Within M05-2X, Pb6S5Te (space group C2/m) is found to have a calculated smallest direct gap of 3.001 eV.
Within HSE, CaLaZn3In (space group P3m1) (on the lattice of BaLaZn3In) (remark: without LO-TO splitting) is found to have a highest zone-center phonon frequency of 156 cm⁻¹.
Pd5Zn (space group Cmmm) was studied in r²SCAN (remark: without LO-TO splitting), where its highest zone-center phonon frequency equals 216 cm⁻¹.
Within LDA, tetragonal Sn₈Cu₂AuNi (space group I4/mmm, no. 139) is found to have a density of states within about 0.4 eV of the Fermi level of 0.446 states/eV per atom.
Within r²SCAN, inverse Heusler GaCoFe₂ is found to have a net magnetic moment of 1.60 μB per atom. In experiments on GaCoFe2 (L2_1, Fm-3m), the saturation moment per atom is 1.27 μB.
tetragonal SnGe₄C (space group I4̄m2, no. 119) (+0.75% isotropic strain within the (001) plane) was studied in r²SCAN, where its lattice constant a equals 3.875 Å, its lattice constant c equals 16.64 Å, its density equals 5.601 g/cm³, its mean distance to the nearest neighbour equals 2.331 Å, its shortest distance from C to its first shell of neighbours equals 2.198 Å and its longest distance from C to its first shell of neighbours equals 2.198 Å.
Within r²SCAN, tetragonal In₂LaO₄I (space group P4/mmm, no. 123) is found to have a lowest optical phonon at the zone centre (negative if imaginary) of -64.53 cm⁻¹.
Within r²SCAN, Sc2InGaN4 (space group P2/m) (+2.4% biaxial strain in the (001) plane) is found to have a longest distance from Sc to its first shell of neighbours of 2.297 Å and a strain normal to the (001) plane of -1.065 %.
orthorhombic Mn₂CaNAs (space group Cmcm, no. 63) was studied in GGA-PBEsol (remark: not the ground state), where its Poisson's ratio (Hill average) equals 0.285, its longitudinal speed of sound in a polycrystal equals 6.489 km/s, its transverse speed of sound in a polycrystal equals 3.559 km/s and its elastic Debye temperature equals 498.2 K.
GeSi5C5Sn (space group P3m1) (+1.6% biaxial strain in the (0001) plane) was studied in r²SCAN, where its volume equals 12.9 Å³ per atom.
monoclinic Ni₃Pt₆Nb₂Sc (space group C2/m, no. 12) was studied in vdW-DF-cx, where its density of states within about 0.4 eV of the Fermi level equals 0.797 states/eV per atom.
tetragonal GaAgNi₂ (space group I4/mmm, no. 139) was studied in PET-OMat-S (machine-learned potential) (remark: without LO-TO splitting), where its highest zone-center phonon frequency equals 240 cm⁻¹.
Within HSE, monoclinic Ag₃CdPt₆ (space group Pm, no. 6) is found to have a volume of 16.0 Å³ per atom.
Within LDA, rhombohedral Cd₆MgSeTe₆ (space group R3m, no. 160) is found to have a formation energy of -0.47 eV per atom.
tetragonal MnBaP (space group P4/nmm, no. 129) was studied in GGA-PBEsol, where its calculated band gap equals 0.00 eV.
tetragonal Al₃MgSr (space group I4̄m2, no. 119) was studied in rSCAN (remark: doubtful: it includes the strain energy of another functional's geometry), where its formation energy equals -0.25 eV per atom.
Within MACE-MPA-0 (machine-learned potential), orthorhombic TaSiC₂ (space group Pmn2₁, no. 31) is found to have a lowest optical phonon at the zone centre (negative if imaginary) of 89.09 cm⁻¹.
trigonal Zn₄BeMgSe₆ (space group P3m1, no. 156) was studied in r²SCAN, where its hole mass (harmonic mean over directions) equals 0.397 m_e.
rhombohedral Pt₃RhCa₂ (space group R3̄m, no. 166) was studied in MS-B86bl, where its volume equals 18.4 Å³ per atom.
Within GGA-PBEsol, tetragonal Zn₂CuHf₃ (space group P4/mmm, no. 123) is found to have a bulk modulus of 131 GPa.
Within HSE, orthorhombic ordered GeS₁.₅Te₀.₅ (space group Pmn2₁, no. 31) is found to have a calculated band gap of 0.00 eV.
Within r²SCAN, ScVB4 (space group P6/mmm) is found to have a lattice constant a of 3.030 Å, a lattice constant c of 6.615 Å, a density of 4.392 g/cm³ and a mean distance to the nearest neighbour of 1.970 Å.
Within HSE, hexagonal Ga₃AuPd₂Mg₃ (space group P6̄2m, no. 189) is found to have a density of states within about 0.2 eV of the Fermi level of 0.279 states/eV per atom.
Within r2SCAN+rVV10, cubic Ni₂Ta (space group Fd3̄m, no. 227) is found to have a volume of 12.5 Å³ per atom. In the lab, Ni2Ta (I4/mmm) shows a volume of 13.11 Å³/atom (diffraction).